Formula & Symmetry & System & measured & Theory & Remark & Result \\
\hline
cubic Ti3Sb & Pm-3n & - & - & DFT-r2SCAN & doubtful: the average over energy may be far from the value at the Fermi level itself, and can even change the other way & electronic DOS in a window of about ±0.4 eV centered on the Fermi energy 1.379 states/eV per atom \\
orthorhombic CoPt2Ni & Pmmm & - & - & MACE-MPA-0 (machine-learned potential) & - & shear modulus (VRH average) 97.01 GPa; polycrystalline Young's modulus (Hill) 255.2 GPa; Poisson's ratio (Hill) 0.315 \\
orthorhombic lithium tantalate(0 1 0) slab & Cmcm & slab thickness = 3.8 Å & - & PW91 & - & vacuum work function 5.57 eV \\
rhombohedral antimony telluride & R-3m & freestanding sheet, layer count 3 & bulk Sb2Te3 (R-3m): band gap = 0.3 eV (300 K) & DFT-HSE06 & - & calculated band-gap energy 0.43 eV \\
SnGeSeS3 & P1 & - & - & PBE+D3(BJ) & doubtful & hole conductivity effective mass (directional harmonic mean) 0.543 mₑ \\
TaAsP & C2/m & (010) surface, 6.7 Å film & - & DFT-r2SCAN & - & electronic DOS in a window of about ±0.2 eV centered on the Fermi energy 0.345 states/eV per atom \\
hexagonal vanadium nitride & P63mc & - & - & BLYP & - & electronic DOS in a window of about ±0.2 eV centered on the Fermi energy 0.615 states/eV per atom; average Fermi velocity 2.095 10⁵ m/s \\
scandium aluminate perovskite & Pnma & - & volume = 9.30 Å³/atom (293 K, diffraction) & MACE-MPA-0 (machine-learned potential) & - & volume 9.5 Å^3/atom \\
hcp iridium(10-10) slab & - & slab thickness = 11.9 Å & - & PET-OMat-S (machine-learned potential) & - & γ_surf 2.20 J/m² \\
2H-molybdenum disulfide & - & neutral S vacancy (V_S), 24-atom simulation cell & - & vdW-DF-cx & - & calculated largest Eg near the Fermi energy 0.232 eV; calculated HOMO-LUMO gap 0.232 eV \\
orthorhombic TiTaSi2 & Immm & - & - & WC & doubtful: it includes the strain energy of another functional's geometry & formation energy per atom -0.45 eV per atom \\
orthorhombic In3P2As(1 0 0) slab & Imm2 & slab thickness = 8.4 Å & - & CHGNet 0.3.0 (machine-learned potential) & - & γ_surf 0.17 J/m² \\
cubic spinel Ge2SiN4 & - & - & - & MS2 & - & calculated largest Eg near the Fermi energy 2.065 eV; calculated HOMO-LUMO gap 2.065 eV \\
TaSiAs & P4/nmm & Ga substituting for Si, 1 in 8 & - & PET-OMAD-S (machine-learned potential) & - & energy of substitution 0.50 eV \\
t-lanthanum niobate & - & - & LaNbO4 (C2/c): volume = 13.85 Å³/atom (diffraction) & MACE-MPA-0 (machine-learned potential) & - & volume 14.5 Å^3/atom \\
hexagonal ordered Mo0.5W0.5S2 & P-6m2 & Re replacing Mo (Re_Mo), (0001)-oriented, in-plane biaxial strain of -1%, 1 of 4 sites doped & undoped Mo0.5W0.5S2 (alloy, P63/mmc): band gap = 1.4 eV (photoluminescence at ambient conditions) & DFT (LDA) & - & calculated largest Eg near the Fermi energy 0.590 eV; calculated HOMO-LUMO gap 0.000 eV \\
potassium chloride & - & (110)-cut slab, ca. 11 Å thick, outermost potassium exchanged for silver & - & PBE0@PBE & - & electron affinity 4.00 eV \\
MoSSe & P-6m2 & neutral Mo-on-Se antisite, 24-atom cell & - & PBEsol0 & doubtful: the step to a band edge, which was taken from another method's bands, may not hold here & calculated HOMO-LUMO gap 0.000 eV \\
monoclinic BiSbTe3 & P21/m & freestanding sheet, 1 ML & - & PBE+D3(BJ) & - & mean nearest-neighbour (NN) spacing 3.025 Å; separation of the outermost nuclei along the surface normal 7.507 Å; unit-cell edge length a 4.291 Å; cell length b 7.444 Å \\
W3GeSi5 & Fmm2 & (010) surface, 6.8 Å film & - & optB86b-vdW & doubtful: it includes the strain energy of another functional's geometry & γ_surf 2.64 J/m² \\
monoclinic ordered CuIn0.25Ga0.75O2 & P2/m & Sn replacing Ga (Sn_Ga) (site 1 of 3), 1-in-6 replacement & - & PET-OMAD-S+D3(BJ) (machine-learned potential) & - & energy of substitution 1.54 eV \\
rhombohedral ordered K0.5Li0.5TaO3 & R3 & neutral Ta vacancy (V_Ta) (site 1 of 2), 30-atom simulation cell & - & r2SCAN+D3(BJ)-ATM & - & total spin magnetic moment of the cell 5 μ_B; largest on-site spin moment 1.016 μ_B \\
rhombohedral InGaO3(0001) slab & R-3 & slab thickness = 14.1 Å & - & PBE+D3(BJ) & - & VBM depth below vacuum 6.25 eV \\
CdZnO2 & P3m1 & - & - & AM05 & - & calculated HOMO-LUMO gap 0.000 eV \\